First-principles data

With DFT (r2SCAN), we obtain for tetragonal ZrTaN(001) in P4/nmm a work function of 2.9 eV.

With r2SCAN+U+rVV10, we obtain for triclinic AgCoF₆ in P1̄ a largest atomic moment of 2.97 μB, a magnetisation of 0.00 T and a lead of parallel spins over the best other order of -3 meV per magnetic atom.

Calculations on orthorhombic Cs₂RuO₄ in Pnma with hybrid DFT (HSE06) yield a theoretical band gap of 2.7 eV.

Calculations on orthorhombic BeAl₂SiN₄(110) in Pmn2₁ with DFT (r2SCAN) yield an ionization potential of 6.1 eV.

With hybrid DFT (HSE06), we obtain for anti-Ruddlesden-Popper Sr4Sb2O in I4/mmm a theoretical band gap of 1.5 eV.

With DD-r2SCANH with spin-orbit coupling, we obtain for orthorhombic As₂S₅ in Fdd2 an excess of the least direct gap over the band gap by DD-r2SCANH of 0.10 eV.

With r2SCAN+DMFT at 600 K, paramagnetic, we obtain for orthorhombic GaRuO₄ in Cmmm (double counting: following, bands: r2scan, kelvin: 600) a paramagnet's largest lasting local moment along one axis by DMFT of 2.32 μB and a largest instantaneous local moment along one axis by DMFT of 2.64 μB.

Calculations on γ′-Fe₄N in Pm3̄m with DFT (r2SCAN) yield a bulk modulus of 203 GPa. Experiment gives it a bulk modulus of 155 GPa (high-pressure X-ray diffraction at room temperature).

Calculations on monoclinic Ag₂InGaTe₂Se₂ in C2 with DFT (r2SCAN) yield a shear modulus of 15 GPa and a Young's modulus of 41 GPa.

With DFT (r2SCAN), we obtain for orthorhombic Fe₂CuGe₂(211) in Pmma a surface energy of 1.5 J/m².

Calculations on C15 CaAl₂(311) in Fd3̄m with DFT (r2SCAN) yield a work function of 3.4 eV.

Calculations on Mn2ZnGa in I4/mmm with DFT (r2SCAN) yield an energy of formation of -0.2 eV per atom.

Calculations on trigonal TiTa₂C₃ in P3̄m1 with r2SCAN with the coupling to phonons yield a Sommerfeld coefficient γ in r2SCAN of 6.95 mJ/(mol K²).

With DFT (r2SCAN), we obtain for rhombohedral ThB₂C(0001) in R3̄m a surface energy of 2.0 J/m².

With DFT (r2SCAN), we obtain for the (01-1) surface of Na4FeAl3O8 in P1 (remark: may be polar) a surface energy of 1.3 J/m².

Calculations on orthorhombic AlPS₄ in P222 with diffusion Monte Carlo on cohesion (with LDA's fixed nodes, against r2SCAN+rVV10) yield a correction by diffusion Monte Carlo to the cohesive energy of -0.14 eV per atom.

With DFT-PBEsol, we obtain for Cr7Re6 in R-3m a density of 14.91 g/cm³, an energy above competing phases of -22 meV/atom and a states at Fermi level of 0.86 per eV per atom.

Calculations on CdP2 in Pna21 with DFT (r2SCAN) yield a volume of 23 Å³ per atom. Experimentally, it has a volume of 23.07 Å³/atom (diffraction).

Calculations on Nd2Ti3O8Br2 in Pbcn with r2SCAN+rVV10 (remark: 4f moments left out) yield a net moment of 0.0 μB per atom.

Calculations on scheelite SrWO₄ in I4₁/a with derived from the RPA on the volume (on r2SCAN's orbitals) yield a density by the RPA of 6.36 g/cm³. Measurements on it find a density of 6.354 g/cm³ (scheelite).

Calculations on orthorhombic AlTi₂O₅ in Cmcm with r2SCAN+U yield a shear modulus of 83 GPa and a Young's modulus of 219 GPa.

Calculations on tetragonal NiNb₂O₆ in P4₂/mnm with DFT (r2SCAN) yield a largest atomic moment of 1.64 μB, a magnetisation of 0.00 T and a lead of parallel spins over the best other order of -8 meV per magnetic atom.

Calculations on tetragonal MgHgZn₂Te₄ in I4̄2m with HSE06 with spin-orbit coupling yield an excess of the least direct gap over the band gap by HSE06 with spin-orbit coupling of 0.00 eV and a narrowing of HSE06's band gap by spin-orbit coupling of 0.30 eV.

Calculations on orthorhombic SiS₂(010) with r2SCAN+rVV10 yield a surface energy of 0.1 J/m².